Computed values

r2SCAN+SOC predicts that Zr₂C (P-3m1) has a volume per atom of 17 Å³ per atom.
GFN1-xTB (tight binding) predicts that W₃Se₄STe (Cm) (remark: doubtful: it relaxed to a cell whose proportions differ from the given one's by over 8%) has a volume per atom of 18 Å³ per atom.
MACE-MPA-0 (machine-learned potential) gives VCr (Imma) a volume per atom of 12 Å³ per atom.
MACE-MPA-0 (machine-learned potential) gives Cu₃Ni₂Hf (P6/mmm) a volume per atom of 13 Å³ per atom.
SevenNet-l3i5 (machine-learned potential) predicts that Cu₃InO₂ (Cmce) has a volume per atom of 16 Å³ per atom.
rev-vdW-DF2 gives CdLi₂SiTe₂Se₂ (C2) a volume per atom of 27 Å³ per atom.
PBEsol gives HgZr (P4/mmm) a volume per atom of 21 Å³ per atom. When it is measured, the volume is 20.65 Å³/atom (diffraction).
r²SCAN gives GaIn₄P₄Sb (Imm2) a volume per atom of 26 Å³ per atom.
PBEsol predicts that Co₆Fe₅Si (Immm) has a volume per atom of 11 Å³ per atom.
PBEsol predicts that ZnAgNiLa₂ (P2₁/m) has a volume per atom of 22 Å³ per atom.
rigid-ion Morse (force field) predicts that TiZrSr₂O₆ (I4/m) has a volume per atom of 13 Å³ per atom.
PBEsol gives CdGaBiTe (Cm) a volume per atom of 33 Å³ per atom.
r²SCAN gives Pb₂NaRbSbAs (Cm) a volume per atom of 34 Å³ per atom.
HSE06 predicts that HfLi3AuHg (P3m1) has a volume per atom of 19 Å³ per atom.
PET-MAD-S 1.6 (machine-learned potential) gives AgSn (P6₃/mmc) a volume per atom of 23 Å³ per atom.
r²SCAN predicts that Zr₂Hf₂S₅O (Cm) has a volume per atom of 19 Å³ per atom.